DFT results

At the r2SCAN meta-GGA level, BaGa2Te4 (Cccm) (remark: doubtful) shows a hole eff. mass (directional harmonic avg.) of 0.609 mₑ.

According to HSE06 hybrid DFT, a Zn_{Ag} center in Heusler Ag2InSc (1 out of 16) has a substitution energy of 0.01 eV.

At the DFT (PBEsol) level, a (111)-oriented surface of L12 Al3Ti (Pm-3m) (film 4.6 angstroms in thickness) shows a density of states within about 0.2 eV of the Fermi energy of 0.941 states/eV per atom.

At the r2SCAN meta-GGA level, a (110)-oriented surface of CaIn4Zn (Cmcm) (film 8.6 angstroms in thickness) (remark: doubtful) shows a density of states within about 0.2 eV of the Fermi energy of 0.365 states/eV per atom.

At the HSE12 level, a neutral V_{Te} center (site 1 of 4) in Cd6SSeTe4 (P3m1) (36-atom simulation cell) shows a theoretical largest spacing between adjacent energy levels near the Fermi level of 1.367 eV and a theoretical gap between the highest occupied and lowest unoccupied levels of 1.367 eV.

At the WC level, a (110)-oriented surface of NiSi (Pmmn) (film 8.8 angstroms in thickness) shows a density of states within about 0.2 eV of the Fermi energy of 0.245 states/eV per atom.

At the rev-vdW-DF2 level, a free-standing 2D crystal of ordered SnS1.5Se0.5 (Cm) (layer count 1) shows a hole eff. mass (directional harmonic avg.) of 0.466 mₑ.

According to r2SCAN meta-GGA, As2NNi2Sr2 (C2/m) has a density of states within about 0.4 eV of the Fermi energy of 0.587 states/eV per atom.

According to HSE06 hybrid DFT, CoMnO3 (R-3) has a theoretical largest spacing between adjacent energy levels near the Fermi level of 2.212 eV, a theoretical gap between the highest occupied and lowest unoccupied levels of 2.212 eV and a maximum local spin moment of 2.715 μB.

According to HSE06 hybrid DFT, Nb2VGe6 (C222) has a theoretical band gap of 0.00 eV.

According to DD-RSH-CAM, AlGa2N3 (P-4m2) has a theoretical largest spacing between adjacent energy levels near the Fermi level of 4.336 eV and a theoretical gap between the highest occupied and lowest unoccupied levels of 4.336 eV. When AlGa2N3 (alloy, P63mc) is measured, the band gap is 4.09 eV (film, photoluminescence peak).

According to mBEEF, W substituting for Fe (site 5 of 7) in Fe11Co2Pt2Ni (Pmm2) (1 in 22) (remark: doubtful: it includes the strain energy of another functional's geometry) has a substitution energy of 1.16 eV.